DFT results

cubic C4 Cu1 Ga1 P4 [P-43m, #215] by r2SCAN meta-GGA → volume 29.3 Å³ per atom
orthorhombic Ba1 Pb3 S4 [Cmmm, #65], -0.8% strain applied along the [010] axis by DFT (PBEsol) → volume 27.0 Å³ per atom
2H-Si0.5Ge0.5, under 1 GPa pressure by DFT (PBEsol) → volume 21.0 Å³ per atom
trigonal Cs1 Ge1 I6 Sb1 [P312, #149], under 1 GPa pressure by DFT-LDA → volume 41.7 Å³ per atom
tetragonal Ca1 Ge1 Zn1 [P4/nmm, #129] by r2SCAN meta-GGA → volume 21.0 Å³ per atom
trigonal As2 B3 Ga5 N6 [P3m1, #156] by HSE06 hybrid DFT → volume 11.8 Å³ per atom
rhombohedral C1 Ir1 V2 [R3m, #160], +0.5% strain applied along the [11-20] axis by HSE06 hybrid DFT → volume 11.2 Å³ per atom
tetragonal Al2 Se1 Si1 [I-42d, #122] by PET-OMat-S (machine-learned potential) → volume 23.9 Å³ per atom
Mg4PdSn [I422] by DFT (PBEsol) → volume 20.9 Å³ per atom
tetragonal Au1 Pt1 [P4/mmm, #123], superlattice period 3 + 3 by r2SCAN meta-GGA → volume 16.4 Å³ per atom
cubic In1 Ir1 Li1 Ta1 [F-43m, #216] by vdW-DF-cx → volume 15.8 Å³ per atom
tetragonal Ag1 Au1 In1 Sn1 [I-4m2, #119] by r²SCAN+rVV10 → volume 20.5 Å³ per atom
orthorhombic Al1 Mn1 Sn1 [Pnma, #62], -1.6% (001) biaxial strain by DFT (PBEsol) → volume 15.0 Å³ per atom
CuAu2NiIn [P3m1] by r2SCAN meta-GGA → volume 17.3 Å³ per atom
CaAgSeI [R-3m] by r²SCAN+rVV10 → volume 29.0 Å³ per atom
rhombohedral As1 Ga1 In3 P3 [R3m, #160] by PET-OMat-S (machine-learned potential) → volume 25.8 Å³ per atom
chalcopyrite CuGaSe2 [I-42d, #122] by HSE06 hybrid DFT → volume 22.2 Å³ per atom; vs expt.: volume 21.76 Å³/atom (293 K, diffraction)
orthorhombic Al3 As1 Sb2 [Pmm2, #25] by DFT (PBEsol) → volume 26.9 Å³ per atom
tetragonal Ba4 Ge3 O10 [I4/mmm, #139], +1.5% strain applied along the [110] axis by optPBE-vdW → volume 13.8 Å³ per atom
Hf2Co [I4/mcm] by DFT (PBEsol) → volume 17.3 Å³ per atom
monoclinic Ag1 Mg1 O6 Se2 [C2/m, #12] by SevenNet-l3i5 (machine-learned potential) → volume 15.8 Å³ per atom
ZrZn5 [P2/m] by PET-OMAD-S (machine-learned potential) → volume 15.3 Å³ per atom
CdTe [P63/mmc] by MS0 → volume 28.0 Å³ per atom; vs expt.: CdTe (F-43m): volume 34.01 Å³/atom (diffraction)
monoclinic ordered InP0.5Sb0.5 [C2/m, #12] by DFT-LDA → volume 23.4 Å³ per atom
rhombohedral Ag1 Ca2 Pt3 [R-3m, #166] by r2SCAN meta-GGA → volume 19.2 Å³ per atom
orthorhombic Cu1 La1 Lu1 Ni1 [Amm2, #38] by DFT (PBEsol) → volume 20.7 Å³ per atom
orthorhombic As1 Co4 La2 P3 [Amm2, #38] by r2SCAN meta-GGA → volume 16.3 Å³ per atom
NiAs-type AlAs [P63/mmc, #194], -1% strain applied along the [0001] axis by DFT-LDA → volume 17.6 Å³ per atom; vs expt.: unstrained AlAs (F-43m): volume 22.67 Å³/atom (diffraction)
monoclinic Bi1 Sc3 Se1 Te5 [Cm, #8], -1% (100) biaxial strain by rVV10 → volume 30.7 Å³ per atom
Sc3Zr [P4/mmm] by r2SCAN meta-GGA → volume 24.4 Å³ per atom
trigonal Cd4 Se1 Te5 Zn2 [P3m1, #156], -1.5% (0001) biaxial strain by HSE06 hybrid DFT → volume 31.5 Å³ per atom
orthorhombic C1 Si3 Sn2 [Imm2, #44], +1.5% (100) biaxial strain by r2SCAN meta-GGA → volume 21.0 Å³ per atom